{"compound": "MAX-phase AlTi₂N", "method": "AM05", "speed of sound for longitudinal waves [km s⁻¹]": 8.71, "shear sound velocity [km s⁻¹]": 5.35, "Debye temperature [K]": 750, "measured": "longitudinal speed of sound = 8.7 km/s (polycrystal, ultrasonic pulse echo), transverse speed of sound = 5.328 km/s (211 MAX phase), Debye temperature = 600 K (211 MAX phase, diffraction)"}
{"compound": "galena (PbS)", "space_group": "Fm-3m", "method": "DFT-r2SCAN", "speed of sound for longitudinal waves [km s⁻¹]": 3.67, "shear sound velocity [km s⁻¹]": 2.08, "Debye temperature [K]": 223, "measured": "longitudinal speed of sound = 3450 m/s (300 K, ultrasonic pulse-echo), transverse speed of sound = 1910 m/s (NaCl type), Debye temperature = 227 K (200 K, calorimetric)"}
{"compound": "karelianite (V₂O₃)", "method": "AM05", "speed of sound for longitudinal waves [km s⁻¹]": 8.79, "shear sound velocity [km s⁻¹]": 4.76, "Debye temperature [K]": 745, "measured": "longitudinal speed of sound = 7.517 km/s (α-Al2O3 type (trigonal), single crystal, 273 K, Hill average, ultrasonic pulse), transverse speed of sound = 4.058 km/s (α-Al2O3 type (trigonal), single crystal, 273 K, Hill average, ultrasonic pulse), Debye temperature = 625.2 K (α-Al2O3 type (trigonal), single crystal, 298 K, from elastic constants, from Hill average moduli, ultrasonic pulse)"}
{"compound": "Al₅Er₃O₁₂", "space_group": "Ia3̄d, #230", "method": "DFT-r2SCAN", "speed of sound for longitudinal waves [km s⁻¹]": 7.34, "shear sound velocity [km s⁻¹]": 4.24, "Debye temperature [K]": 638, "measured": "Debye temperature = 630 K"}
{"compound": "rocksalt NaF", "space_group": "Fm3̄m, #225", "method": "revPBE", "speed of sound for longitudinal waves [km s⁻¹]": 5.35, "shear sound velocity [km s⁻¹]": 3.20, "Debye temperature [K]": 439, "measured": "longitudinal speed of sound = 5.67 km/s (298 K), transverse speed of sound = 3.33 km/s (isotropic speed), Debye temperature = 492 K (NaCl structure, from elastic constants, near 0 K)"}
{"compound": "KTaO3", "space_group": "Pm-3m", "method": "r2SCAN+D4", "speed of sound for longitudinal waves [km s⁻¹]": 7.48, "shear sound velocity [km s⁻¹]": 4.41, "Debye temperature [K]": 619, "measured": "Debye temperature = 594 K (cubic perovskite, from elastic constants, low-temperature limit)"}
{"compound": "AlSb", "method": "MS2", "speed of sound for longitudinal waves [km s⁻¹]": 4.85, "shear sound velocity [km s⁻¹]": 2.77, "Debye temperature [K]": 294, "measured": "longitudinal speed of sound = 4.91 km/s, transverse speed of sound = 2.84 km/s, Debye temperature = 292 K (zincblende, 300 K)"}
{"compound": "Co₃CeB₂", "space_group": "P6/mmm, #191", "method": "revPBE+D3", "speed of sound for longitudinal waves [km s⁻¹]": 6.73, "shear sound velocity [km s⁻¹]": 3.81, "Debye temperature [K]": 573, "measured": "Debye temperature = 505 K (calorimetric, T^3 term of low-temperature specific heat)"}
{"compound": "W", "method": "r2SCAN+rVV10", "speed of sound for longitudinal waves [km s⁻¹]": 5.33, "shear sound velocity [km s⁻¹]": 2.93, "Debye temperature [K]": 388, "measured": "longitudinal speed of sound = 5220 m/s, or 5.22 km/s (298 K, annealed), transverse speed of sound = 2.89 km/s (polycrystal, 295 K), Debye temperature = 400 K (low-temperature value)"}
{"compound": "zincblende AlP", "method": "SCAN", "speed of sound for longitudinal waves [km s⁻¹]": 8.27, "shear sound velocity [km s⁻¹]": 4.72, "Debye temperature [K]": 566, "measured": "Debye temperature = 687 K (300 K)"}
{"compound": "rutile CrO2", "space_group": "P42/mnm", "method": "revPBE", "speed of sound for longitudinal waves [km s⁻¹]": 8.83, "shear sound velocity [km s⁻¹]": 4.92, "Debye temperature [K]": 749}
{"compound": "pyrite-type PtSb₂", "method": "revPBE", "speed of sound for longitudinal waves [km s⁻¹]": 4.09, "shear sound velocity [km s⁻¹]": 2.29, "Debye temperature [K]": 262, "measured": "Debye temperature = 325 K (single crystal, 300 K, calorimetric, approximate, heat capacity)"}
{"compound": "B33 NiZr", "space_group": "Cmcm, #63", "method": "DFT-r2SCAN", "speed of sound for longitudinal waves [km s⁻¹]": 5.14, "shear sound velocity [km s⁻¹]": 2.27, "Debye temperature [K]": 293, "measured": "Debye temperature = 270 K (CrB type)"}
{"compound": "scheelite-type MoSrO₄", "space_group": "I4₁/a, #88", "method": "revPBE", "speed of sound for longitudinal waves [km s⁻¹]": 4.56, "shear sound velocity [km s⁻¹]": 2.48, "Debye temperature [K]": 327, "measured": "longitudinal speed of sound = 5.106 km/s (298 K, Hill average from single-crystal elastic constants, ultrasonic pulse), transverse speed of sound = 2.83 km/s (298 K, Hill average from single-crystal elastic constants, ultrasonic pulse), Debye temperature = 373 K (calorimetric, relaxation calorimetry)"}
{"compound": "hexagonal VSi₂", "method": "BEEF-vdW", "speed of sound for longitudinal waves [km s⁻¹]": 9.02, "shear sound velocity [km s⁻¹]": 5.69, "Debye temperature [K]": 798, "measured": "longitudinal speed of sound = 8.76 km/s (by ultrasonic measurement), transverse speed of sound = 5.535 km/s (ultrasonic), Debye temperature = 660 K (calorimetric, low-temperature specific heat)"}
{"compound": "wurtzite BeO", "method": "PBE+D3", "speed of sound for longitudinal waves [km s⁻¹]": 11.9, "shear sound velocity [km s⁻¹]": 7.23, "Debye temperature [K]": 1250, "measured": "longitudinal speed of sound = 12.16 km/s (298 K), transverse speed of sound = 7.03 km/s (ceramic, sample density 2.84 g/cm3, not fully dense), Debye temperature = 1173 K (approximate)"}
{"compound": "rhombohedral Bi2Se3", "space_group": "R-3m", "method": "r2SCAN+D3", "speed of sound for longitudinal waves [km s⁻¹]": 2.82, "shear sound velocity [km s⁻¹]": 1.64, "Debye temperature [K]": 170, "measured": "Debye temperature = 180 K"}
{"compound": "PtTe", "space_group": "R3̄m, #166", "method": "BEEF-vdW", "speed of sound for longitudinal waves [km s⁻¹]": 2.67, "shear sound velocity [km s⁻¹]": 1.38, "Debye temperature [K]": 153}
{"compound": "Mg2Si", "space_group": "Fm-3m", "method": "BEEF-vdW", "speed of sound for longitudinal waves [km s⁻¹]": 7.62, "shear sound velocity [km s⁻¹]": 4.91, "Debye temperature [K]": 578, "measured": "Debye temperature = 450 K (300 K)"}
{"compound": "antifluorite Mg2Ge", "space_group": "Fm-3m", "method": "rVV10", "speed of sound for longitudinal waves [km s⁻¹]": 5.86, "shear sound velocity [km s⁻¹]": 3.70, "Debye temperature [K]": 431, "measured": "Debye temperature = 492 K (single crystal, from elastic constants)"}
{"compound": "Yb", "space_group": "Fm3̄m, #225", "method": "revPBE+D3", "speed of sound for longitudinal waves [km s⁻¹]": 2.11, "shear sound velocity [km s⁻¹]": 1.23, "Debye temperature [K]": 114, "measured": "Yb (fcc, Fm-3m): longitudinal speed of sound = 1820 m/s, or 1.82 km/s; Yb (phase not stated): Debye temperature = 120 K (low temperature limit)"}
{"compound": "chalcopyrite CuGaSe2", "space_group": "I-42d", "method": "rev-vdW-DF2", "speed of sound for longitudinal waves [km s⁻¹]": 4.30, "shear sound velocity [km s⁻¹]": 2.26, "Debye temperature [K]": 265, "measured": "Debye temperature = 275 K (chalcopyrite)"}
{"compound": "ZnO", "method": "DFT-PBEsol", "speed of sound for longitudinal waves [km s⁻¹]": 5.90, "shear sound velocity [km s⁻¹]": 2.66, "Debye temperature [K]": 392, "measured": "longitudinal speed of sound = 6.33 km/s, transverse speed of sound = 2.84 km/s (293 K), Debye temperature = 415.8 K (wurtzite, single crystal, 293 K, from elastic constants, ultrasonic pulse)"}
{"compound": "chalcopyrite ZnGeAs₂", "space_group": "I4̄2d, #122", "method": "DFT-r2SCAN", "speed of sound for longitudinal waves [km s⁻¹]": 4.92, "shear sound velocity [km s⁻¹]": 2.88, "Debye temperature [K]": 334, "measured": "transverse speed of sound = 2.73 km/s, Debye temperature = 263 K (from elastic constants)"}